First-principles data

When PdNiSi2 (Pmc21) (+2% uniaxial strain along [001]) is calculated with WC, the DOS within ~0.2 eV of EF is 0.290 states/eV per atom. When Sr₂BiNbTe₆ (P-3m1) is calculated with MACE-MPA-0 (machine-learned potential), the minimum optical phonon frequency ω_min at the Γ point (imaginary modes negative) is -52.32 cm-1. When Lu₂NiB₂ (P4/mbm) is calculated with DFT (PBE), the length of lattice vector a is 6.220 angstrom and the unit-cell edge length c is 3.655 angstrom. When YSc₂In₂N₅ (R3m) is calculated with r2SCAN meta-GGA, the crystallographic density Dx is 6.318 g cm⁻³, the mean nearest-neighbour (NN) spacing is 2.309 angstrom, the length of lattice vector a is 3.300 angstrom, the unit-cell edge length c is 39.99 angstrom and the average nearest-neighbor distance at the 6-coordinate In site is 2.335 angstrom. We ran DFT (PBEsol) on alpha-GaN (under biaxial strain of -2% in the (0001) plane) and found that its minimum optical phonon frequency ω_min at the Γ point (imaginary modes negative) is 132.9 cm-1. When RhPt (R-3m) (+2.4% shear strain between [1-100] and [11-20]) is calculated with DFT (PBEsol), the calculated band gap is 0.00 eV. We ran DFT (PBEsol) on AuBiSeTe (R3m) and found that its enthalpy of formation is -0.03 eV/atom. We ran DFT (PBE) on TiAu2 (I4/mmm) and found that its DOS within ~0.2 eV of EF is 0.569 states/eV per atom, its average vF is 2.193 10⁵ m/s, its near-EF spin polarization is 37.73 % and its maximum local spin moment is 0.221 μ_B. We ran PBE+D3(BJ) on ordered Hf₀.₅Zr₀.₅STe₀.₅Se₀.₅ (Pm) (under biaxial strain of -1.2% in the (001) plane) and found that its cell volume per atom is 24.2 Å3/atom. When MgZnO2 (R-3m) is calculated with PBE+D3(BJ), the relative energy E_rel (reference: R3m structure) is -106.6 meV atom⁻¹. We ran rSCAN on CuAlSi₂O₆ (C2/c) (remark: doubtful: it includes the strain energy of another functional's geometry) and found that its enthalpy of formation is -2.60 eV/atom. We ran r2SCAN+rVV10 on Pd₃CoSe₂Te₂ (P3m1) (under biaxial strain of -1.2% in the (0001) plane) and found that its DOS within ~0.2 eV of EF is 0.638 states/eV per atom. We ran PET-OMAD-S (machine-learned potential) on B2 NiAl (uniaxial [111] strain of +2%) (remark: without LO-TO splitting) and found that its highest phonon wavenumber at q = 0 (without LO–TO splitting) is 301 cm-1. We ran PET-OMat-S (machine-learned potential) on TaAl5 (R-3c) and found that its cell volume per atom is 16.4 Å3/atom. We ran DFT-LDA on Os (P6₃/mmc) (remark: without LO-TO splitting) and found that its highest phonon wavenumber at q = 0 (without LO–TO splitting) is 225 cm-1. When thortveitite-type In₂Si₂O₇ (uniaxial [100] strain of -2.4%) is calculated with DFT (PBEsol), the calculated band gap is 2.86 eV. We ran rev-vdW-DF2 on FeCoSi₄ (R-3m) (at a pressure of 15 GPa) and found that its cell volume per atom is 12.0 Å3/atom. We ran DFT (PBE) on wurtzite Si₀.₅Ge₀.₅ (P6₃mc) and found that its cell volume per atom is 21.9 Å3/atom. We ran DFT (PBEsol) on TiNb₃CN₃ (P4/mmm) (under biaxial strain of -1% in the (001) plane) and found that its cell volume per atom is 10.2 Å3/atom. We ran DFT (PBE) on ZrSnSe₄ (Imma) and found that its length of lattice vector a is 7.613 angstrom, its cell parameter along the b axis is 7.799 angstrom, its unit-cell edge length c is 11.21 angstrom, its crystallographic density Dx is 5.247 g cm⁻³, its mean nearest-neighbour (NN) spacing is 2.720 angstrom and its shortest Se nearest-neighbour distance is 2.701 angstrom. We ran RPBE on TaWO₄ (I4₁md) and found that its DOS within ~0.4 eV of EF is 0.315 states/eV per atom. We ran HSE06 hybrid DFT on a two-dimensional crystal of ordered Cd₀.₅Hg₀.₅Br₂ and found that its electron affinity is 4.64 eV. When Pb₂SnTiSe₆ (Pmm2) is calculated with DFT (PBE), the enthalpy of formation is -0.51 eV/atom. We ran LDA (VWN) on t-ZrO₂ (at a pressure of 7.5 GPa) and found that its calculated minimum vertical band gap is 4.074 eV. In the lab, ZrO2 (tetragonal, P42/nmc) shows a smallest direct gap of 5.87 eV (film, nanostructure, 5 nm layers in Al2O3 nanolaminate, Al2O3 absorption subtracted, optical transmission and reflection). We ran DFT (PBE) on CrNi₃ (R-3m) (under biaxial strain of -2.4% in the (0001) plane) and found that its DOS within ~0.2 eV of EF is 1.421 states/eV per atom, its average vF is 2.621 10⁵ m/s, its near-EF spin polarization is -30.42 %, its maximum local spin moment is 0.429 μ_B, its strain energy is 20.28 meV atom⁻¹ and its mean in-plane normal stress in the tension-positive convention is -12.67 GPa. When Mo₆PbSe₄S₄ (P-1) (under biaxial strain of +1% in the (001) plane) is calculated with r2SCAN meta-GGA (remark: doubtful: the average over energy may be far from the value at the Fermi level itself, and can even change the other way), the DOS within ~0.4 eV of EF is 0.428 states/eV per atom. We ran DFT (PBE) on L12 Ag₃In and found that its cell volume per atom is 19.0 Å3/atom. When Ag3In (Pm-3m) is measured, the volume is 17.79 Å³/atom (diffraction). When ordered In₀.₄Ga₀.₂Al₀.₄P (R3m) (uniaxial [1-100] strain of +1.2%) is calculated with DFT (PBEsol), the calculated minimum vertical band gap is 1.020 eV. We ran r2SCAN+rVV10 on cubic TiC and found that its bulk modulus B0 is 268 GPa. Measurements on it find a bulk modulus of 240 GPa. We ran DFT (PBE) on TiTaRu₂ (P4/mmm) (uniaxial [001] strain of +1%) and found that its cell volume per atom is 15.3 Å3/atom. When 2H delafossite CuInO₂ (at a pressure of 8 GPa) is calculated with HSE06 hybrid DFT, the calculated band gap is 1.81 eV. When ordered Sn₀.₁₂₅Ge₀.₁₂₅Si₀.₇₅ (Cm) (under biaxial strain of +1.6% in the (010) plane) is calculated with GFN1-xTB (tight binding), the strain energy is 5.521 meV atom⁻¹ and the mean in-plane normal stress in the tension-positive convention is 2.321 GPa.